## MgCu2F6 [P-31m]
DFT-LDA results
heat of formation: -2.46 eV/atom

## In2BPAs2 [Imm2]
GGA-PBEsol results
volume: 21.7 A^3/atom

## Ag9Cu3Sn4 [Pm]
r2SCAN meta-GGA results
minimum first-shell distance around Ag: 2.748 angstrom
first-shell Ag bond distance (max.): 3.185 angstrom

## Cs2Ba2PAs [P4mm]
MACE-MPA-0 (machine-learned potential) results
heat of formation: -0.70 eV/atom

## Fe2CoNi2Ir7 [Cmm2]
DFT-LDA results
density of states N(E) averaged over approximately E_F ± 0.4 eV: 1.243 states/eV per atom
spin polarization near the Fermi level: 1.30 %
largest local spin magnetic moment μ_spin: 2.166 Bohr magnetons

## Au2AgCu2Zn2 [C2/m]
BEEF-vdW results
remark: doubtful: it includes the strain energy of another functional's geometry
heat of formation: -0.05 eV/atom

## C8H4Cl2N2 [C2/c], at 1 GPa
r2SCAN+D3(BJ)-ATM results
m_h* (harmonic average over directions): 1.677 mₑ

## Zn6S5Te [R3]
MS2 results
calculated lowest direct band-gap energy E_dir: 2.044 eV

## CsNa2TaSe3O [Cm], at 1 GPa
HSE06 hybrid DFT results
volume: 28.1 A^3/atom

## Nb5WMo4 [P4/mmm]
r2SCAN meta-GGA results
calculated electronic band gap: 0.00 eV

## TlSe-type InGaTe2 [I4/mcm], +1% uniaxial strain along [100]
r2SCAN meta-GGA results
strain energy per atom: 0.228 meV per atom
uniaxial normal stress (compression negative): 0.266 GPa

## TiMoTaC3 [P3m1], at 8 GPa
GGA-PBEsol results
density of states N(E) averaged over approximately E_F ± 0.2 eV: 0.379 states/eV per atom

## Nb5WCo4 [P4/mmm]
DFT-LDA results
density of states N(E) averaged over approximately E_F ± 0.2 eV: 1.117 states/eV per atom

## CuHg2GaSe4 [Fmm2]
SOGGA11-X results
remark: doubtful: it includes the strain energy of another functional's geometry
energy relative to the I-4 ordering: 11.43 meV per atom

## Nb2MoGe2 [P4/mbm]
HSE06 hybrid DFT results
density of states N(E) averaged over approximately E_F ± 0.2 eV: 0.458 states/eV per atom
G_Hill: 112.2 GPa
VRH-averaged elastic modulus E: 285.3 GPa
single-crystal elastic constant C11: 352.3 GPa
single-crystal elastic constant C12: 154.1 GPa
single-crystal elastic constant C13: 144.8 GPa

## 1T''-VTe2, +2% biaxial strain in the (010) plane, other dimensions held
r2SCAN+D3(BJ) results
density of states N(E) averaged over approximately E_F ± 0.2 eV: 0.566 states/eV per atom
strain energy per atom: 5.428 meV per atom
half-trace of the in-plane stress tensor (compression negative): 1.731 GPa

## Pt5GaAs [P4/mmm]
TPSS results
density of states N(E) averaged over approximately E_F ± 0.2 eV: 0.166 states/eV per atom

## Sr2YTaO6 [P21/c], at 12 GPa
DSH results
calculated electronic band gap: 6.72 eV
observed: Sr2YTaO6 (P21/c) at ambient pressure: band gap = 4.7 eV (powder, diffuse reflectance)

## BaCo2Ge2 [I4/mmm]
WC results
density of states N(E) averaged over approximately E_F ± 0.2 eV: 0.422 states/eV per atom

## Cd7BeS7Se [R3m]
GGA-PBEsol results
heat of formation: -0.62 eV/atom

## Ru2PdNi3GeSi2 [Ama2], at 1.5 GPa
r2SCAN meta-GGA results
cell length a: 7.425 angstrom
lattice parameter b: 10.08 angstrom
c: 5.907 angstrom
density: 9.213 g/cm^3
average distance from each atom to its closest neighbor: 2.330 angstrom
minimum first-shell distance around Pd: 2.523 angstrom

## Be2CdHgSe4 [I-42m]
GGA-PBEsol results
remark: without LO-TO splitting
highest Γ-point phonon frequency: 489 cm⁻¹

## C16H12O2Se9 [P-1], on the lattice of C16H12O2S9
DFT-LDA results
effective mass of electrons: 5.12 mₑ

## Cr2MoSe4Te2 [P3m1], at 1.5 GPa
HSE06 hybrid DFT results
remark: not the ground state; doubtful
calculated electronic band gap: 0.00 eV

## MnGaGe [P4/nmm], +1.2% biaxial strain in the (001) plane
GGA-PBEsol results
magnetization M: 0.56 Bohr magnetons per atom
observed: unstrained MnGaGe (Cu2Sb type, P4/nmm): saturation moment per atom = 0.553 μB

## BaCu2O3 [Cmmm], -0.5% biaxial strain in the (001) plane
HSE06 hybrid DFT results
density of states N(E) averaged over approximately E_F ± 0.2 eV: 0.181 states/eV per atom

## SnGeIn4Se8 [R3m]
r2SCAN meta-GGA results
volume: 28.0 A^3/atom

## In2Al6Sb5As3 [P3m1], -1.5% biaxial strain in the (0001) plane
TASK results
energy at which optical absorption first reaches 10 per micrometre: 3.102 eV
589 nm reflectivity: 27.32 %
n(589 nm): 3.188
absorption index k at 589 nm: 0.071
n(193 nm): 1.430
absorption index k at 193 nm: 2.675

## TaPCl [Cm], -1% biaxial strain in the (001) plane
vdW-DF-C09 results
calculated electronic band gap: 0.00 eV

## Ta3Ni2 [I4/mmm]
vdW-DF3-opt1 results
calculated electronic band gap: 0.00 eV

## HfZrAg [I4mm]
MACE-MPA-0 (machine-learned potential) results
single-crystal elastic constant C44: 64.93 GPa
Voigt-Reuss-Hill Poisson ratio ν_VRH: 0.329
longitudinal sound speed in the polycrystalline material: 4.015 km/s
S-wave velocity of the polycrystalline material: 2.025 km/s
Debye temperature from elastic constants: 244.8 K

## RhCu2 [Cmcm], on the lattice of NiCu2
GGA-PBEsol results
density of states N(E) averaged over approximately E_F ± 0.2 eV: 0.972 states/eV per atom
G_Hill: 88.27 GPa
VRH-averaged elastic modulus E: 243.6 GPa
Voigt-Reuss-Hill Poisson ratio ν_VRH: 0.380
longitudinal sound speed in the polycrystalline material: 6.259 km/s
S-wave velocity of the polycrystalline material: 2.756 km/s